DFT results

r2SCANh gives MgCd7O8 (#156) a volume per atom of 15.5 Å3/atom.

DFT-r2SCAN gives CsNbB2O6 (Pmn21) a volume per atom of 14.8 Å3/atom. Experiment gives it a volume of 14.58 Å³/atom (diffraction).